Formula & Space group & Case & Method & Remark & Result & measured \\
\hline
zinc-blende ZnS & F-43m & under biaxial strain of -1% in the (111) plane & PET-OMat-S (machine-learned potential) & - & volume 19.9 Å³/atom & unstrained ZnS (F-43m): volume 19.78 Å³/atom (diffraction) \\
SnS2 & - & 2D slab & TPSS & without LO-TO splitting & maximum zone-center phonon frequency (no LO-TO splitting) 358 cm-1 & - \\
hexagonal Cd2Ag3In3 & P-6m2 & - & GGA-PBE & - & volume 21.9 Å³/atom & - \\
orthorhombic ZrHf3Si4 & Pmm2 & - & r2SCAN meta-GGA & - & DOS within ~0.2 eV of E_F 0.406 states/eV per atom & - \\
tetragonal Mg3Zn2O5 & I4/mmm & - & DFT-LDA & - & theoretical minimum vertical band gap 3.214 eV & - \\
BiTaSe4 & I41/a & - & DFT-LDA & - & conduction-band effective mass 0.61 mₑ & - \\
monoclinic NbPtS4 & C2/m & at p = 3 GPa & PBE+D3(BJ) & - & volume 18.6 Å³/atom & - \\
trigonal Hf3S5Se & P3m1 & - & DFT-LDA & doubtful: it includes the strain energy of another functional's geometry & E_f -1.63 eV atom⁻¹ & - \\
tetragonal Th3Si2 & P4/mbm & using the Th3Ge2 cell parameters & r2SCAN meta-GGA & - & DOS within ~0.2 eV of E_F 0.806 states/eV per atom & - \\
cubic SrCl2 & - & - & GGA-PBE & - & Poisson's ratio (Voigt–Reuss–Hill average) 0.326; longitudinal sound speed in the polycrystalline material 4.124 km/s; v_t (polycrystal) 2.093 km/s; Debye temperature from elastic constants 227.2 K & Poisson's ratio 0.313 (fluorite, 300 K, Hill average of single-crystal constants, pulse ultrasonic elastic constants), longitudinal speed of sound 4.284 km/s (fluorite, 298 K, isotropic Hill average from single-crystal constants, Brillouin scattering elastic constants), transverse speed of sound 2.178 km/s (fluorite, 300 K, Hill average from single-crystal constants, resonance), Debye temperature 236.7 K (fluorite, 298 K, from elastic constants, from Hill average velocities, Brillouin scattering elastic constants) \\
SnBiSbTe4 & - & sheet, +3% biaxial strain in its plane & PW91 & - & conduction-band effective mass 0.10 mₑ & - \\
HfNb2CN2 & C2/m & - & GGA-PBE & doubtful: it includes the strain energy of another functional's geometry & energy relative to the ordered Immm structure -24.91 meV atom⁻¹ & - \\
MgCdSSe & R3m & +2.25% uniaxial strain along [11-20] & PET-OMat-S+D3(BJ) (machine-learned potential) & - & volume 25.6 Å³/atom & - \\
WS2 & - & sheet, +0.75% biaxial strain in its plane & HSE06 hybrid DFT & - & theoretical band gap 2.35 eV & - \\
tetragonal Sr2RuTaO6 & P4/mmm & under biaxial strain of +0.8% in the (001) plane & GGA-PBEsol & - & theoretical band gap 0.00 eV & - \\
half-Heusler TiPtGe & F-43m & -1% biaxial strain in the (111) plane & PET-MAD-S 1.6 (machine-learned potential) & - & minimum optical phonon frequency ω_min at the Γ point (imaginary modes negative) 207.4 cm-1 & - \\
Co3Al & P-3m1 & - & SevenNet-0 (machine-learned potential) & - & E_f -0.10 eV atom⁻¹ & - \\
rhombohedral CuZn & R-3m & (0001) plane strained biaxially by +2.25%, remaining dimensions unchanged & MACE-MPA-0 (machine-learned potential) & - & energy relative to the unstrained structure 8.909 meV atom⁻¹; mean in-plane stress (negative in compression) 4.545 GPa & - \\
trigonal Au4Ag5Sn3 & P3m1 & - & GGA-PBEsol & - & DOS within ~0.4 eV of E_F 0.248 states/eV per atom & - \\
Bi2RuFeO6 & R3 & +2% biaxial strain in the (0001) plane, other dimensions held & GGA-PBE & doubtful: the average over energy may be far from the value at the Fermi level itself, and can even change the other way & DOS within ~0.2 eV of E_F 0.664 states/eV per atom & - \\
tetragonal Co2FeAl & P4/mmm & - & r2SCAN meta-GGA & doubtful & DOS within ~0.2 eV of E_F 0.254 states/eV per atom; spin polarisation near the Fermi level 34.41 % & - \\
Ni7Al2Ge2 & P-6m2 & -0.75% biaxial strain in the (0001) plane & MACE-MPA-0 (machine-learned potential) & - & energy relative to the unstrained structure 1.719 meV atom⁻¹; mean in-plane stress (negative in compression) -2.984 GPa & - \\
alpha-HAlO2 & - & - & MACE-MPA-0+D3(BJ) (machine-learned potential) & - & volume 7.4 Å³/atom & volume 7.38 Å³/atom (diffraction) \\
orthorhombic FeP & Pnma & using the FeAs cell parameters & DFT-LDA & - & theoretical band gap 0.00 eV & - \\
trigonal Ga2SeS & P3m1 & under biaxial strain of -3% in the (0001) plane & optB88-vdW & - & conduction-band effective mass 0.43 mₑ & - \\
Na2SnWO6 & R-3 & +1.5% biaxial strain in the (0001) plane, other dimensions held & GGA-PBE & - & theoretical minimum vertical band gap 2.797 eV & - \\
rhombohedral Ge5Si3 & R3m & under biaxial strain of -1.5% in the (0001) plane & DFT-LDA & - & (0001) out-of-plane strain 0.625 % & - \\
cubic Ti6IrAu & Pm-3 & under uniaxial strain of -1.5% in the [001] direction & GGA-PBEsol & - & volume 15.5 Å³/atom & - \\
tetragonal ZnSiSb2 & P4/mmm & - & PBE+SOC & doubtful & mean magnitude of the group velocity on the Fermi surface 10.21 10⁵ m/s & - \\
BiIn2GaO6 & R3 & - & DFT-LDA & - & conduction-band effective mass 0.50 mₑ & - \\
orthorhombic Ga4PSb3 & Pmm2 & - & r2SCAN meta-GGA & - & theoretical band gap 0.33 eV & - \\
trigonal In2GaPAs2 & P3m1 & - & GGA-PBE & - & lattice parameter a 4.216 angstrom; c-axis lattice parameter 20.73 angstrom; density ρ 4.996 g/cc; avg. NN distance r_NN 2.545 angstrom & - \\